First-principles data

Task: estimate the HISS result for Ni2CuAl5 (#160).
Answer: density of states within about 0.4 eV of the Fermi energy 0.281 states/eV per atom

Task: estimate the SOGGA result for the (0001) surface of Co3Ga2Al2 (R-3m) (12.8 Å film).
Answer: calculated Eg 0.00 eV

Task: estimate the MS-PBEl result for P replacing O (PO) in MoOCl3 (#5) (on 1 of 6 sublattice sites).
Answer: calculated maximum bandgap in the neighbourhood of the Fermi energy 0.865 eV and calculated energy separation between the highest filled and lowest empty states 0.865 eV

Q: What does r2SCAN meta-GGA give for Sc5SiSeS4 (C2/m)?
A: The density of states within about 0.4 eV of the Fermi energy is 0.214 states/eV per atom and the enthalpy of mixing ΔH_mix from the C2/m end members Sc5SiSe5 and Sc5SiS5 is 0.175 meV per atom.

Q: What does HSE06 hybrid DFT give for a neutral Si vacancy (site 2 of 2) in Y8Si5As (I-4) (28-atom cell)?
A: The density of states within about 0.4 eV of the Fermi energy is 0.622 states/eV per atom.

Task: estimate the optPBE-vdW result for a (11-20)-oriented surface of BaPdP (#187) (slab thickness = 4.2 Å).
Answer: E_vac − EF 2.96 eV

Task: estimate the BEEF-vdW result for a (110)-oriented surface of Ni3Sn2Sb (#63) (slab thickness = 5.9 Å).
Answer: E_vac − EF 4.59 eV

Q: What does r2SCAN meta-GGA give for a neutral native Ca interstitial (Ca_i) in Ba2Ca2PBiO (#107) (35 atoms per supercell, pure elements as reference)?
A: The energy of formation is 2.47 eV.

Task: estimate the MS0 result for Al substituting for C in CuC2N3 (Cmcm) (1 in 12) (remark: doubtful: it includes the strain energy of another functional's geometry).
Answer: substitutional energy -0.69 eV

Q: What does HSE06 hybrid DFT give for HfMo23Ge8 (#119)?
A: The density of states within about 0.4 eV of the Fermi energy is 0.400 states/eV per atom.

Q: What does DFT (PBEsol) give for a (101)-oriented surface of LaPdBi2 (#129) (slab thickness = 8.4 Å)?
A: The density of states within about 0.2 eV of the Fermi energy is 0.704 states/eV per atom.

Task: estimate the r2SCAN+D3(BJ)-ATM result for ZrS2I2 (#12) (remark: doubtful).
Answer: electron band mass 1.61 mₑ

Task: estimate the DFT (PBEsol) result for Ga5SbAs2Se3 (#25).
Answer: mean atomic volume 24.8 Å³/atom

Q: What does r2SCAN meta-GGA give for InAl4P3Sb2 (#160)?
A: The electron band mass is 0.38 mₑ.

Q: What does r2SCAN meta-GGA give for the (0001) surface of CrPd3Cu3 (P63/m) (11.0 Å film) (remark: not the ground state)?
A: The density of states within about 0.2 eV of the Fermi energy is 0.650 states/eV per atom, the spin polarisation of the electronic states near the Fermi level is 59.85 % and the maximum local spin moment is 3.690 μB.

Task: estimate the HSE12 result for RbCl2F (#123).
Answer: calculated Eg 4.79 eV

Q: What does HSE06 hybrid DFT give for BaScAsO5 (C2/c)?
A: The cell parameter a is 7.186 Å, the cell length b is 9.594 Å and the unit-cell edge length c is 7.438 Å.

Task: estimate the r2SCAN+rVV10 result for Sc3Ni8In (#156).
Answer: E_form -0.44 eV/atom

Q: What does N12 give for a (110)-oriented surface of Ti2Nb2CN3 (#99) (slab thickness = 8.7 Å)?
A: The E_vac − EF is 2.91 eV.

Q: What does r2SCAN meta-GGA give for a neutral N-site vacancy (VN) in Y4CNSe2 (#10) (32 atoms per supercell, pure elements as reference)?
A: The energy of formation is 4.16 eV.

Task: estimate the MEAM (force field) result for Pt7Cu4 (#2).
Answer: minimum optical phonon frequency ω_min at the Γ point (imaginary modes negative) 63.19 1/cm

Q: What does BEEF-vdW give for In substituting for Al (site 3 of 5) in TiAl3 (I4/mmm) (8.33% In)?
A: The density of states within about 0.4 eV of the Fermi energy is 0.401 states/eV per atom.

Task: estimate the HSE06 hybrid DFT result for Sn replacing Bi (SnBi) in LiGeBiTe3 (#156) (on 1 of 4 sublattice sites) (remark: doubtful: it includes the strain energy of another functional's geometry).
Answer: substitutional energy 0.35 eV

Task: estimate the PET-OMat-S (machine-learned potential) result for a (10-10)-oriented surface of LuRe2 (#194) (slab thickness = 9.2 Å).
Answer: surface formation energy 2.22 J/m2

Task: estimate the HSE06 hybrid DFT result for the (110) surface of CaMgLa2 (P4/mmm) (5.7 Å film) (remark: doubtful).
Answer: density of states within about 0.2 eV of the Fermi energy 0.747 states/eV per atom

Q: What does r2SCAN-L give for a neutral interstitial H atom (H_i) in Nb10Ga3Sn3 (#1) (supercell size: 32 atoms)?
A: The density of states within about 0.4 eV of the Fermi energy is 0.608 states/eV per atom.

Q: What does BEEF-vdW give for N replacing O (NO) in Fr3OI (#194) (on 1 of 6 sublattice sites)?
A: The cell spin magnetic moment is 0.996 μB and the maximum local spin moment is 0.602 μB.

Task: estimate the HLE16 result for a neutral interstitial Li atom (Li_i) in Sc2CrSbO8 (#65) (supercell size: 24 atoms).
Answer: cell spin magnetic moment 2.999 μB and maximum local spin moment 2.445 μB

Q: What does r2SCAN meta-GGA give for La replacing Ta (LaTa) in hexagonal TaSi2 (on 1 of 18 sublattice sites)?
A: The density of states within about 0.4 eV of the Fermi energy is 0.278 states/eV per atom.

Q: What does r2SCAN+D3(BJ)-ATM give for a neutral As-on-Cu antisite in K4Cu2AsSb (Amm2) (32-atom cell)?
A: The calculated maximum bandgap in the neighbourhood of the Fermi energy is 0.672 eV and the calculated energy separation between the highest filled and lowest empty states is 0.672 eV.

Q: What does HSE06 hybrid DFT give for the (010) surface of Ba3Zn2P4 (C2/m) (4.3 Å film)?
A: The calculated direct band gap is 0.843 eV.

Experiment gives LiCuIn2Se4 (alloy, I-42d) a band gap of 1.5 eV.
Q: What does DFT (PBEsol) give for LiCuIn2Se4 (#121)?
A: The calculated maximum bandgap in the neighbourhood of the Fermi energy is 0.283 eV and the calculated energy separation between the highest filled and lowest empty states is 0.283 eV.